Simulation summary

ordered Mg$_{0.5}$Cd$_{0.5}$SnO$_{3}$ (space group R3) (-0.75% isotropic strain within the (10$\bar{1}$0) plane) was studied in HSE06@PBE, where its computed lowest direct band-gap energy E$_{dir}$ equals 3.454 eV. When In0.5Al0.5P (zincblende random alloy, F-43m) is measured, the smallest direct gap is 2.6 eV (film, low-temperature optical absorption). Within DFT-PBEsol, InAlP2 (space group P-4m2) (+2% uniaxial strain along [001]) is found to have a computed lowest direct band-gap energy E$_{dir}$ of 1.597 eV. In the lab, AlAs (F-43m) shows a smallest direct gap of 3.02 eV. WZ aluminium arsenide was studied in rSCAN, where its computed lowest direct band-gap energy E$_{dir}$ equals 2.256 eV. In the lab, RbCl (Fm-3m) shows a band gap of 8.2 eV (NaCl type). rock-salt RbCl (space group Fm-3m) was studied in PBE0, where its computed lowest direct band-gap energy E$_{dir}$ equals 6.997 eV. Al2 Ba1 Hf1 O6 (space group R32) (external pressure of 4.5 GPa) was studied in DFT (LDA), where its computed lowest direct band-gap energy E$_{dir}$ equals 3.184 eV. Experiment gives GaP0.5As0.5 (alloy, F-43m) a smallest direct gap of 2.04 eV (polycrystal, 1e+17 carriers per cm³, 300 K, electroreflectance). Within DFT-PBE, CuPt-ordered Ga2PAs (space group R3m) is found to have a computed lowest direct band-gap energy E$_{dir}$ of 1.016 eV. ordered AlP$_{0.5}$Sb$_{0.5}$ (space group R3m) (-1% uniaxial deformation along [0001]) was studied in GLLB-SC, where its computed lowest direct band-gap energy E$_{dir}$ equals 1.264 eV. Within HSE03, MgCd2SSe2 (space group Imm2) is found to have a computed lowest direct band-gap energy E$_{dir}$ of 1.965 eV. Within DFT-HSE06, Li1 Nb1 O6 Sb2 (space group P4mm) is found to have a computed lowest direct band-gap energy E$_{dir}$ of 2.063 eV. A two-dimensional structure of Sb1 Sc1 Se1 Te2 was studied in DFT-PBE, where its computed lowest direct band-gap energy E$_{dir}$ equals 0.811 eV. Br1 Mg2 P1 (space group P$\bar{6}$m2) (shear strain of +1.5% between the [1$\bar{1}$00] and [11$\bar{2}$0] directions) was studied in HSE06@PBE, where its computed lowest direct band-gap energy E$_{dir}$ equals 1.622 eV. Within vdW-DF-cx, ordered Mg$_{0.6}$Cd$_{0.4}$O (space group I4/mmm) (+2.4% isotropic strain within the (100) plane) is found to have a computed lowest direct band-gap energy E$_{dir}$ of 1.664 eV. In experiments on unstrained SiC (cubic, F-43m), the smallest direct gap is 6.0 eV (300 K). Within mBJ, 15R-SiC (space group R3m) (+0.5% biaxial strain in the (0001) plane) is found to have a computed lowest direct band-gap energy E$_{dir}$ of 4.233 eV. CdZnSn2O6 (space group R3) was studied in HSE06@PBE, where its computed lowest direct band-gap energy E$_{dir}$ equals 3.015 eV. Experimentally, MgZnO2 (alloy, P63mc) has a band gap of 4.5 eV (film). Within GW (G0W0 from PBEsol), MgZnO2 (space group R-3m) (-3% uniaxial strain along [0001], other dimensions held) is found to have a computed lowest direct band-gap energy E$_{dir}$ of 5.260 eV. Experiment gives ScN (rock-salt, Fm-3m) a smallest direct gap of 2.1 eV. Within DFT-PBEsol, zinc blende scandium mononitride is found to have a computed lowest direct band-gap energy E$_{dir}$ of 2.359 eV. Within GW (G0W0 from PBE), K1 Mg1 P1 (space group P4/nmm) (-3% isotropic strain within the (110) plane) is found to have a computed lowest direct band-gap energy E$_{dir}$ of 3.043 eV. A two-dimensional structure of Ge1 S6 Ta1 V1 was studied in DFT-PBEsol, where its computed lowest direct band-gap energy E$_{dir}$ equals 0.360 eV. Within PBE0@PBE, Ba1 Hf2 O6 Pb1 (space group P4/mmm) (-2% isotropic strain within the (001) plane) is found to have a computed lowest direct band-gap energy E$_{dir}$ of 5.554 eV. Within r2SCANh, HgSO$_{4}$ (mercury(II) sulfate) (space group F$\bar{4}$3m) is found to have a computed lowest direct band-gap energy E$_{dir}$ of 3.169 eV. Within HSE06@PBE, Rb$_{2}$TeCl$_{6}$ (rubidium hexachlorotellurate(IV)) (space group Fm$\bar{3}$m) is found to have a computed lowest direct band-gap energy E$_{dir}$ of 3.454 eV. ordered Sr$_{0.5}$Ba$_{0.5}$O (space group R$\bar{3}$m) (external pressure of 4 GPa) was studied in DFT-PBE, where its computed lowest direct band-gap energy E$_{dir}$ equals 2.595 eV. Within DFT-HSE06, a two-dimensional structure of Mo1 S6 W2 is found to have a computed lowest direct band-gap energy E$_{dir}$ of 2.476 eV. In experiments on SrTiO3 (I4/mcm), the band gap is 3.26 eV (perovskite, single crystal, 3 K, optical absorption). Within DFT-PBEsol, tetragonal strontium titanium oxide (space group I4/mcm) is found to have a computed lowest direct band-gap energy E$_{dir}$ of 1.855 eV. Within HSE06@PBE, PbFCl-type BaFCl (external pressure of 2 GPa) is found to have a computed lowest direct band-gap energy E$_{dir}$ of 6.811 eV. Ga4Se3S (space group P3m1) was studied in HSE06@PBE, where its computed lowest direct band-gap energy E$_{dir}$ equals 1.734 eV. Al1 Ga1 In1 Sb3 (space group Imm2) was studied in HSE06@PBE, where its computed lowest direct band-gap energy E$_{dir}$ equals 0.894 eV. Al2InGaO6 (space group P-3m1) (+1.6% biaxial strain in the (0001) plane) was studied in HSE06@PBE, where its computed lowest direct band-gap energy E$_{dir}$ equals 4.001 eV. Se10 Ta3 V1 (space group Amm2) was studied in DFT-r2SCAN, where its computed lowest direct band-gap energy E$_{dir}$ equals 0.478 eV. ordered GaSe$_{0.625}$S$_{0.375}$ (space group P3m1) (+1% isotropic strain within the (0001) plane) was studied in HSE06@PBE, where its computed lowest direct band-gap energy E$_{dir}$ equals 1.657 eV. Within DFT-HSE06, Mg5 O6 Zn1 (space group P2/m) is found to have a computed lowest direct band-gap energy E$_{dir}$ of 5.365 eV. ordered Cd$_{0.75}$Zn$_{0.25}$S (space group Cm) was studied in HSE06@PBE, where its computed lowest direct band-gap energy E$_{dir}$ equals 2.218 eV.